Computed values

| formula | space group | system | experiment | theory | remark | result |
|---|---|---|---|---|---|---|
| tetragonal HfGeSi$_{2}$O$_{8}$ | No. 119 | (001) biaxial strain, ε = -0.8% | - | PBE0@PBE | - | calculated energy band gap 3.70 eV |
| MnNiTe2 | P-3m1 | - | - | DFT-PBEsol | - | density of electronic states g(E) within roughly 0.2 eV on either side of the Fermi level 0.590 states/eV per atom; average electron speed at the Fermi level 4.288 10⁵ m/s; spin polarization near E$_{F}$ 8.36 %; maximum local spin moment 3.340 Bohr magnetons |
| Ba2FeTaO6 | P4/mmm | - | - | LAK | - | magnetic moment per atom 0.50 μB per atom |
| orthorhombic Pt-Cu-Sn compound PtCuSn$_{2}$ | No. 58 | (001) biaxial strain, ε = -1.5% | - | DFT-PBE | doubtful | strain perpendicular to the (001) plane 1.587 % |
| SiC3 | Imm2 | +1% uniaxial strain along [100] | - | PBE+D3(BJ) | - | calculated smallest direct gap 1.409 eV |
| Cs2VPbCl6 | Fm-3m | - | - | LAK | - | maximum local spin moment 2.625 Bohr magnetons |
| hexagonal Ti$_{6}$BSi$_{2}$ | No. 189 | - | volume = 14.86 Å³/atom (diffraction) | PET-OMAD-S (machine-learned potential) | - | atomic volume 14.3 Å^3/atom |
| tetragonal Mg-Ag compound MgAg$_{6}$ | No. 139 | under uniaxial strain of +1% in the [100] direction | - | DFT-PBEsol | - | cell length c 27.39 Å; D$_{calc}$ 9.416 g/cm³; mean nearest-neighbor separation 2.852 Å; shortest Mg nearest-neighbour distance 2.858 Å; maximum distance from Mg to its first-shell neighbors 2.956 Å; average strain perpendicular to the loading direction -0.416 % |
| rhombohedral tantalum niobium carbide (TaNb$_{2}$C$_{3}$) | No. 155 | - | - | DFT-PBEsol | - | density of electronic states g(E) within roughly 0.2 eV on either side of the Fermi level 0.798 states/eV per atom |
| trigonal potassium aurate(III) | No. 164 | - | KAuO2 (Pmmm): density = 7.06 g/cm³ (X-ray powder diffraction) | DFT-PBEsol | - | D$_{calc}$ 7.291 g/cm³; mean nearest-neighbor separation 2.362 Å; cell length a 3.434 Å; cell length c 5.979 Å; average nearest-neighbor distance at the 8-coordinate K site 2.871 Å |
| trigonal SnGeSi$_{2}$O$_{8}$ | No. 143 | at 2 GPa | - | rigid-ion Morse (force field) | - | atomic volume 18.6 Å^3/atom |
| rock-salt PbSe | Fm-3m | - | volume = 28.67 Å³/atom (298 K, diffraction) | CHGNet 0.3.0 (machine-learned potential) | - | atomic volume 30.0 Å^3/atom |